Bi2Ni(TeO6)(SeO4)2 (P-31c) by r2SCAN+rVV10 -> cell volume per atom 14.1 Å3/atom
GaAlS3 (Cmc21) by r2SCAN+rVV10 -> cell volume per atom 19.6 Å3/atom
hexagonal SnRh3Ge2 (P6/mmm) by LDA -> cell volume per atom 16.6 Å3/atom
sulvanite-type TaCu3Se4 (P-43m) by r2SCAN+rVV10 -> cell volume per atom 22.1 Å3/atom
tetragonal Y3SiN4F (I4/mcm) by r2SCAN -> cell volume per atom 12.1 Å3/atom
rhombohedral VTi3NaO3 (R3m) by r2SCAN+rVV10 -> cell volume per atom 11.6 Å3/atom
tetragonal La3KS2F6 (P4mm) by r2SCAN -> cell volume per atom 18.3 Å3/atom
orthorhombic IrTi7Hf15BiO48 (Cmm2) by r2SCANh -> cell volume per atom 11.8 Å3/atom
Pb8Tb18RuI18 (P-3m1) by r2SCAN+rVV10 -> cell volume per atom 34.9 Å3/atom
rhombohedral Mo3Zn2O8 (R-3m) by r2SCAN -> cell volume per atom 11.5 Å3/atom; vs experiment: Mo3Zn2O8 (P63mc): volume = 11.03 Å³/atom (293 K, diffraction)
monoclinic ZrHfO4 (C2/m) by r2SCAN -> cell volume per atom 14.7 Å3/atom
Hf6Ge7Se7 (P4/nmm) by r2SCAN+rVV10 -> cell volume per atom 19.0 Å3/atom
tetragonal La3Si6N11 (P4bm) by HSE06 -> cell volume per atom 12.5 Å3/atom; vs experiment: volume = 12.59 Å³/atom (293 K, diffraction)
orthorhombic Be2CdSe3 (Fdd2) by r2SCAN+rVV10 -> cell volume per atom 20.3 Å3/atom
double perovskite NbCoSr2O6 (Fm-3m) by r2SCAN+U -> cell volume per atom 11.7 Å3/atom
orthorhombic Co4NiTe10 (Pnnm) by r2SCAN -> cell volume per atom 22.7 Å3/atom
cubic In5CuSe4S4 (F-43m) by r2SCAN+rVV10 -> cell volume per atom 23.6 Å3/atom
NbRe2Al (Fm-3m) by r2SCAN -> cell volume per atom 15.2 Å3/atom
triclinic NbGa7O12 (P-1) by r2SCAN -> cell volume per atom 10.8 Å3/atom
hexagonal Nb2TiB6 (P6/mmm) by r2SCAN -> cell volume per atom 9.0 Å3/atom
monoclinic Sn3In8Zn4MoSb15Te (Cm) by r2SCAN+rVV10 -> cell volume per atom 32.6 Å3/atom
monoclinic Hf8SmCaC3N7 (P2/m) by r2SCAN -> cell volume per atom 12.5 Å3/atom
trigonal Al3Cu2Pd (P-3m1) by r2SCAN -> cell volume per atom 13.3 Å3/atom
Mn3AlN (Pm-3m) by r2SCAN+rVV10 -> cell volume per atom 12.1 Å3/atom